| Formula | Symmetry | System | Theory | Remark | V/N [Å³ per atom] | measured |
|---|---|---|---|---|---|---|
| SiGe | P-6m2 | - | GFN1-xTB (tight binding) | - | 23.2 | - |
| Al7GaN4Sb4 | R3m | - | PET-OMAD-S (machine-learned potential) | - | 17.0 | - |
| Ga4Pd3Y | P4/mmm | - | r2SCAN-L | - | 18.3 | - |
| AlCu2Ni2 | I4/mmm | -1% (001) biaxial strain | HSE06 | doubtful: it relaxed to a cell whose proportions differ from the given one's by over 8% | 11.5 | - |
| marcasite-type RuAs2 | Pnnm | - | LDA | - | 16.2 | volume = 16.61 Å³/atom (diffraction) |
| Be7MgS5Se3 | P3m1 | - | r2SCAN | - | 16.4 | - |
| Ta4Ba5O15 | P-3m1 | uniaxial [1-100] strain of +0.8% | r2SCAN | - | 14.4 | unstrained Ta4Ba5O15 (P-3m1): volume = 14.29 Å³/atom (298 K, diffraction) |
| CsBrF2 | Pnnm | +0.5% biaxial strain in the (010) plane | r2SCAN | - | 28.0 | - |
| NbMg4S3O2 | Cm | - | r2SCAN | - | 14.6 | - |
| MgCd4Te5 | I-4m2 | -3% biaxial strain in the (001) plane | r2SCANh | - | 34.0 | - |
| Mg5Pt3 | Cmmm | - | r2SCAN | - | 16.5 | - |
| NbHfGe2 | R-3m | - | PET-MAD-S 1.6 (machine-learned potential) | - | 18.7 | - |
| MoHfN | P4/nmm | - | PET-MAD-S 1.6 (machine-learned potential) | - | 13.2 | - |
| AlIn3P4 | Pm | - | HSE06 | - | 24.3 | - |
| InAlO2Cl2 | Pmm2 | - | HSE06+D3 | - | 17.4 | - |
| Ta2Ca2O7 | P-1 | - | PBEsol | - | 14.7 | Ta2Ca2O7 (Fd-3m): volume = 12.67 Å³/atom (diffraction) |
| GaSnCsF6 | P1 | - | SG4 | - | 18.8 | - |
| zinc-blende GaN | F-43m | - | CHGNet 0.3.0 (machine-learned potential) | - | 11.7 | GaN (P63mc): volume = 11.52 Å³/atom (diffraction) |
| ScNi4Sb | F-43m | - | PET-OMat-S (machine-learned potential) | - | 13.7 | - |
| Zn4CdSe4Te | R3m | -1.6% (11-20) biaxial strain | Stillinger-Weber (force field) | - | 24.3 | - |
| Ge2Sn4SiC | Amm2 | uniaxial [100] strain of +0.8% | r2SCAN | - | 25.2 | - |
| In2Pd4La | I4/mmm | - | vdW-DF2 | - | 21.8 | - |
| GaSc2N3 | P3m1 | - | PET-OMAD-S (machine-learned potential) | - | 13.3 | - |
| Au4Pd6LaCa | Immm | - | HSE06 | - | 19.4 | - |
| SnSiC | P-3m1 | uniaxial [1-100] strain of -1.5% | HSE06 | - | 17.5 | - |
| Hf3CdN4 | Pm-3m | - | BEEF-vdW | - | 12.1 | - |
| SnCd4Te5 | I4/mmm | - | r2SCAN | - | 28.8 | - |
| HgZn2SeTe2 | Cm | - | Stillinger-Weber (force field) | - | 28.0 | - |
| HfCdAg2Se2Te2 | Fmm2 | - | r2SCAN+rVV10 | - | 30.1 | - |
| PdLa2Mg2 | I4/mmm | - | OFR2 | - | 26.4 | - |
| SnRb2Br6 | I4/m | - | PET-OMat-S (machine-learned potential) | - | 37.5 | - |
| KBr2Cl | R-3m | - | rSCAN | - | 45.3 | - |